First-principles data

* NbTi2Sb (P4/mmm, no. 123): LDA mean atomic volume 17.2 Å³/atom
* Hf2CAs (P63/mmc): r²SCAN mean atomic volume 15.8 Å³/atom
* HgCd4SeTe4 (I-4, no. 82), [110] axis strained uniaxially by -1.2%: PET-MAD-S 1.6 (machine-learned potential) mean atomic volume 33.8 Å³/atom
* IrCuGaAl (Cmme): r²SCAN mean atomic volume 13.4 Å³/atom
* LaBa3 (Pmm2, no. 25): mBEEF mean atomic volume 56.3 Å³/atom
* TiNbSi2As2 (P4mm): GGA-PBEsol mean atomic volume 15.6 Å³/atom
* antiperovskite Sr3SnO (Pm-3m), -0.8% uniaxial strain along [001]: HSE mean atomic volume 27.1 Å³/atom
* AgScZr2 (P4mm): MS0 mean atomic volume 21.7 Å³/atom
* Cd2AsCl (I-42d, no. 122): r²SCAN mean atomic volume 29.4 Å³/atom
* Al4Ga2N5P (P3m1, no. 156): r2SCAN+rVV10 mean atomic volume 12.0 Å³/atom
* PdIrCa (Imma, no. 74): GGA-PBEsol mean atomic volume 17.8 Å³/atom
* ordered Ba0.25Sr0.75Te (Cmmm, no. 65): GGA-PBEsol mean atomic volume 37.5 Å³/atom
* BaNa2SiSe4 (I-42m, no. 121): mBEEF mean atomic volume 28.5 Å³/atom
* ordered Sn0.6Si0.3Ge0.1 (R3m, no. 160), under an applied pressure of 6 GPa: GGA-PBEsol mean atomic volume 26.3 Å³/atom
* CaGeO3 (Cmcm, no. 63): rigid-ion Morse (force field) mean atomic volume 10.5 Å³/atom; vs measured: CaGeO3 (Pnma): volume 10.32 Å³/atom (diffraction)
* RuSrBa2S6 (I4/m, no. 87): r²SCAN mean atomic volume 24.9 Å³/atom